{"formula": "Ca3HfTiMnO9", "sg": "P3m1", "xc": "DD-r²SCANH", "total magnetic moment per atom [Bohr magnetons per atom]": 0.20}
{"formula": "Co9B2Ge4", "sg": "I-42m", "xc": "r2SCAN meta-GGA", "total magnetic moment per atom [Bohr magnetons per atom]": 0.46}
{"formula": "orthorhombic Pb2 U1", "sg": "Cmmm, orthorhombic", "xc": "TASK", "total magnetic moment per atom [Bohr magnetons per atom]": 1.04}
{"formula": "Sr2Co2CuO5", "sg": "Amm2", "case": "on the lattice of Ca2Co2CuO5", "xc": "DFT (PBEsol)", "total magnetic moment per atom [Bohr magnetons per atom]": 0.33}
{"formula": "Fe3B2", "sg": "P4/mbm", "case": "at 6 GPa", "xc": "r2SCAN meta-GGA", "total magnetic moment per atom [Bohr magnetons per atom]": 1.34}
{"formula": "hexagonal Gd3 O1", "sg": "P6₃22, hexagonal", "xc": "optPBE-vdW", "total magnetic moment per atom [Bohr magnetons per atom]": 5.66}
{"formula": "tetragonal Fe1 Mn1 Sn2", "sg": "P4/mmm, tetragonal", "xc": "DFT-LDA", "remark": "not the ground state", "total magnetic moment per atom [Bohr magnetons per atom]": 0.92}
{"formula": "orthorhombic Al2 Fe1 La3 O9", "sg": "Cmmm, orthorhombic", "case": "uniaxial strain ε = +1.6% along [010]", "xc": "r2SCAN meta-GGA", "total magnetic moment per atom [Bohr magnetons per atom]": 0.33}
{"formula": "trigonal Hf3 S2 Se6 V1", "sg": "P3m1, trigonal", "xc": "DFT-LDA", "total magnetic moment per atom [Bohr magnetons per atom]": 0.09}
{"formula": "tetragonal Cl1 Eu1 F1", "sg": "P4/nmm, tetragonal", "case": "uniaxial strain ε = +2% along [001]", "xc": "DFT (PBEsol)", "total magnetic moment per atom [Bohr magnetons per atom]": 2.33}
{"formula": "scheelite-type GdAsO₄", "case": "lattice fixed to that of GdTaO₄", "xc": "DFT (PBEsol)", "total magnetic moment per atom [Bohr magnetons per atom]": 1.17}
{"formula": "cubic Co4 Mo1 Pt1", "sg": "F-43m, cubic", "case": "+2% equibiaxial strain in (001)", "xc": "DFT (PBEsol)", "total magnetic moment per atom [Bohr magnetons per atom]": 0.56}
{"formula": "monoclinic Cu1 O3 Se1", "sg": "P2₁/m, monoclinic", "expt.": "Cu1 O3 Se1 (Pnma): saturation moment per atom 0.14 μB (powder, magnetometry)", "xc": "r2SCAN meta-GGA", "total magnetic moment per atom [Bohr magnetons per atom]": 0.14}
{"formula": "triclinic C₂₀H₁₆Br₄FeS₈Se₈", "sg": "P-1, triclinic", "case": "uniaxial strain ε = +0.5% along [010]", "xc": "rVV10", "total magnetic moment per atom [Bohr magnetons per atom]": 0.08}
{"formula": "orthorhombic Co3 Fe1 Ni4", "sg": "Immm, orthorhombic", "xc": "PBEsol+SOC", "total magnetic moment per atom [Bohr magnetons per atom]": 1.25}
{"formula": "orthorhombic Fe1 Ge1 Mn1", "sg": "Pmmn, orthorhombic", "case": "at 4 GPa", "xc": "r2SCAN meta-GGA", "total magnetic moment per atom [Bohr magnetons per atom]": 1.80}
{"formula": "trigonal Ir1 Mo1 O6 Ru1", "sg": "P3m1, trigonal", "xc": "HSE06 hybrid DFT", "total magnetic moment per atom [Bohr magnetons per atom]": 0.20}
{"formula": "orthorhombic Co3 Fe2 Ni2 Pd1", "sg": "Cmmm, orthorhombic", "xc": "HISS", "total magnetic moment per atom [Bohr magnetons per atom]": 1.76}
{"formula": "tetragonal Al3 Co4 Ta1", "sg": "I4/mmm, tetragonal", "xc": "r²SCAN+SOC", "total magnetic moment per atom [Bohr magnetons per atom]": 0.28}
{"formula": "rhombohedral Co2 Pt2 Rh3", "sg": "R3m, rhombohedral", "case": "lattice fixed to that of Co₂Pt₂Cu₃", "xc": "DFT (PBEsol)", "total magnetic moment per atom [Bohr magnetons per atom]": 0.54}
{"formula": "trigonal Co4 Hf1 Zr1", "sg": "P-3m1, trigonal", "xc": "r2SCAN meta-GGA", "total magnetic moment per atom [Bohr magnetons per atom]": 0.76}
{"formula": "tetragonal Cu1 Np1 O1 P1", "sg": "P4/nmm, tetragonal", "case": "uniaxial strain ε = +1.6% along [001]", "xc": "DFT (PBEsol)", "total magnetic moment per atom [Bohr magnetons per atom]": 0.76}
{"formula": "NpOSe", "sg": "P4/nmm", "case": "+2.4% uniaxial strain along [100], other dimensions held", "xc": "r2SCAN meta-GGA", "remark": "doubtful: the cells may be in different spin or electronic states, so their differences needn't come from the stated change", "total magnetic moment per atom [Bohr magnetons per atom]": 1.00}
{"formula": "monoclinic Mn2 S4 Ta1", "sg": "C2/m, monoclinic", "xc": "TM", "total magnetic moment per atom [Bohr magnetons per atom]": 0.74}
{"formula": "Am1 Br1 O1", "case": "atomically thin sheet, isotropic in-plane strain of +0.75%", "xc": "PBEsol+U", "total magnetic moment per atom [Bohr magnetons per atom]": 2.00}
{"formula": "tetragonal Ba1 La1 O6 Ru2", "sg": "P4/mmm, tetragonal", "xc": "MS-B86bl", "total magnetic moment per atom [Bohr magnetons per atom]": 0.30}
{"formula": "monoclinic Mn1 Pd1 Sb4", "sg": "P2/m, monoclinic", "case": "parallel spin alignment", "xc": "HSE06 hybrid DFT", "total magnetic moment per atom [Bohr magnetons per atom]": 0.42}
{"formula": "orthorhombic Fe1 Mn1 Ni5 Pt1", "sg": "Amm2, orthorhombic", "case": "uniaxial strain ε = +3% along [100]", "xc": "r2SCAN meta-GGA", "total magnetic moment per atom [Bohr magnetons per atom]": 1.35}
{"formula": "monoclinic Br2 Fe1 H4 O2", "sg": "C2/m, monoclinic", "case": "AFM ↑↑↓↓", "xc": "DFT (PBEsol)", "total magnetic moment per atom [Bohr magnetons per atom]": 0.00}
{"formula": "tetragonal Ga2 Mn1 Ni5", "sg": "I4/mmm, tetragonal", "xc": "r2SCAN meta-GGA", "remark": "not the ground state", "total magnetic moment per atom [Bohr magnetons per atom]": 0.68}
{"formula": "tetragonal Co2 Gd3 Zn1", "sg": "P4/mmm, tetragonal", "case": "lattice fixed to that of Lu₃Co₂Zn", "xc": "HSE06 hybrid DFT", "total magnetic moment per atom [Bohr magnetons per atom]": 3.89}
{"formula": "Fe7Ga", "sg": "I4/mmm", "xc": "BLYP", "total magnetic moment per atom [Bohr magnetons per atom]": 1.87}